First-principles data

Crystal & Space group & Theory & Remark & Mean atomic volume [Å³/atom] & experimental value \\
\hline
diindium selenide & No. 11 & PET-MAD-S 1.6 (machine-learned potential) & - & 26.9 & - \\
Ag2O4Sc & No. 88 & SevenNet-0 (machine-learned potential) & - & 11.7 & - \\
ScZn2 & P63/mmc & PBEsol & - & 16.2 & - \\
ordered Mg0.5Zn0.5Hf2 & No. 123 & r²SCAN+rVV10 & - & 20.8 & - \\
CuAuAgZn4 & P2/m & PBEsol & - & 15.1 & - \\
FeGa2Mn2Ni2Ru & No. 115 & HSE06 & doubtful & 13.2 & - \\
KPZn & No. 194 & rVV10 & - & 24.6 & volume = 24.48 Å³/atom (diffraction) \\
Br6SeTl2 & No. 87 & HSE06 & - & 33.0 & - \\
CHf2 & No. 164 & PBEsol & - & 16.1 & - \\
Fe5PdPt4 & No. 123 & r2SCAN & - & 13.9 & - \\
Co2InNi2Sb2Sn & No. 25 & PBEsol & - & 16.6 & - \\
LiMnCl3 & R-3 & PBEsol & - & 19.8 & - \\
Ca3Mg4 & P63/m & MACE-MPA-0 (machine-learned potential) & - & 29.9 & - \\
CrMo2N2Nb & No. 99 & r2SCAN & doubtful & 12.0 & - \\
Al2Ti & No. 59 & PBEsol & - & 16.3 & Al2Ti (Cmmm): volume = 16.09 Å³/atom (diffraction) \\
RhRu6 & No. 12 & r2SCAN & - & 13.6 & - \\
Pb4Sn4Se2TeS5 & Immm & PET-OMAD-S (machine-learned potential) & - & 26.4 & - \\
MgMnIn4Se3S5 & Cm & PET-OMat-S (machine-learned potential) & - & 24.2 & - \\
S4Te2Ti2V & No. 12 & rev-vdW-DF2 & - & 21.2 & - \\
CdHg2SeTe2 & No. 36 & PET-OMAD-S+D3(BJ) (machine-learned potential) & - & 31.2 & - \\
Br6Pb6S2Se & No. 12 & rev-vdW-DF2 & doubtful: it relaxed to a cell whose proportions differ from the given one's by over 8% & 32.0 & - \\
magnesium germanium nitride & No. 14 & PBEsol & - & 12.4 & - \\
YRu4Sn6 & I-42m & MACE-MPA-0 (machine-learned potential) & - & 21.4 & - \\
Cr2NbSe6 & No. 12 & r²SCAN+rVV10 & - & 21.2 & - \\